Benchmark for rocksaline MgWN2

Lattice constant a: calculated: DFT-HSE06 2.9 Å; DFT-r2SCAN 2.913 Å | expt.: 2.911 Å (laboratory powder XRD)
Lattice constant c: calculated: DFT-r2SCAN 10.56 Å; DFT-HSE06 10.54 Å | expt.: 10.586 Å (laboratory powder XRD)